{"formula": "half-Heusler LiZnN", "lab value": "band gap = 1.91 eV (at an unstated temperature)", "xc": "PBE", "calculated minimum vertical band gap [eV]": 0.532}
{"formula": "GeSiO4", "sg": "Cmmm", "case": "Cl substituting for O (next to 1 Ge and 2 Si), 1 in 16", "xc": "PBE+D3(BJ)", "calculated width of the largest electronic gap close to EF [eV]": 1.894, "calculated ε(lowest unoccupied) − ε(highest occupied) [eV]": 0.000}
{"formula": "monoclinic SiGe", "sg": "Cm, monoclinic", "case": "neutral vacant Ge site (site 1 of 5), 30-atom host supercell, Ge-rich regime", "xc": "MACE-MPA-0 (machine-learned potential)", "ΔEf [eV]": 2.13}
{"formula": "(010) orthorhombic Li₂CuO₂ surface", "sg": "Immm, orthorhombic", "case": "7.4 Å thick film", "xc": "PBEsol", "surface formation energy [J/m^2]": 0.68}
{"formula": "hexagonal InGaTe₂", "sg": "P6₃mc, hexagonal", "case": "2D sheet, layer count 3", "xc": "PBE+D4", "remark": "doubtful", "electron affinity χ [eV]": 4.16}
{"formula": "orthorhombic PbF₂", "sg": "Immm, orthorhombic", "case": "substitutional O on the F site, +1.6% equibiaxial strain parallel to (110), O doping level 12.5%", "xc": "PBEsol", "a-axis lattice constant [Å]": 4.021, "length of lattice vector b [Å]": 4.234, "c lattice constant [Å]": 5.988, "mean dopant–neighbour distance over the 4 closest atoms [Å]": 2.441, "relative change in volume per atom [%]": -1.717}
{"formula": "monoclinic SnGe₂Si₂", "sg": "Cm, monoclinic", "case": "substitutional Al on the Si site (site 3 of 4), 1 in every 12 substituted", "xc": "PET-OMat-S (machine-learned potential)", "substitutional energy [eV]": -0.13}
{"formula": "greenockite (CdS)", "case": "substitutional Cl on the S site, 1 in every 18 substituted", "lab value": "undoped CdS (hexagonal, P63mc): band gap = 2.42 eV", "xc": "PBEsol", "calculated width of the largest electronic gap close to EF [eV]": 1.034, "calculated ε(lowest unoccupied) − ε(highest occupied) [eV]": 0.000}
{"formula": "(100) orthorhombic In₃Ga₂PAs₄ surface", "sg": "Imm2, orthorhombic", "case": "4.2 Å thick film", "xc": "PBE", "ionization potential (IP) [eV]": 5.08}
{"formula": "Pt₂TeSSe₂", "case": "2D sheet", "xc": "HSE06", "remark": "doubtful", "electron affinity χ [eV]": 4.08}
{"formula": "(112̄0) trigonal MnNbAs₂ surface", "sg": "P3̄m1, trigonal", "case": "6.8 Å thick film", "xc": "PBEsol", "⟨dNN⟩ [Å]": 2.480, "vertical distance between the film's topmost and bottommost nuclei [Å]": 5.702, "shortest interatomic distance [Å]": 2.442}
{"formula": "(001) monoclinic PdTeSe surface", "sg": "C2/m, monoclinic", "case": "17.3 Å thick film", "xc": "LDA", "DOS within ~0.2 eV of EF [states/eV per atom]": 0.359}